Computed values

Formula & Space group & Case & lab value & Theory & Remark & Result \\
\hline
CuCdS2 & P-4m2 & at 2 GPa & - & MACE-MPA-0 (machine-learned potential) & - & volume per atom 21 A^3/atom \\
RbLaHfZrO6 & Cm & +4.5% shear strain between [010] and [001] & - & HSE06@PBE & - & computed energy gap 5.2 eV \\
SnS2 & Ibam & - & SnS2 (phase not stated): band gap = 2.18 eV (bulk) & r2SCAN+D3(BJ) & - & computed energy gap 2.5 eV \\
NiHf2 & Fm-3m & - & NiHf2 (I4/mcm): volume = 17.95 Å³/atom (diffraction) & MACE-MPA-0 (machine-learned potential) & - & volume per atom 20 A^3/atom \\
α-Pt2Si & - & -1% biaxial strain in the (001) plane & - & PET-OMAD-S (machine-learned potential) & without LO-TO splitting & ω_max(Γ) 333 1/cm \\
TiPtS4 & P-3m1 & - & - & rev-vdW-DF2 & - & ρ 5.431 g cm⁻³; ⟨dNN⟩ 2.415 Å; cell parameter a 3.490 Å; c 10.76 Å; average Ti-site bond length (6 nearest neighbors) 2.445 Å \\
MnAg3 & Cmmm & - & - & DFT-PBEsol & not the ground state & volume per atom 16 A^3/atom \\
AgGaSn2O6 & R3 & - & - & SevenNet-0 (machine-learned potential) & - & formation energy -1.4 eV atom⁻¹ \\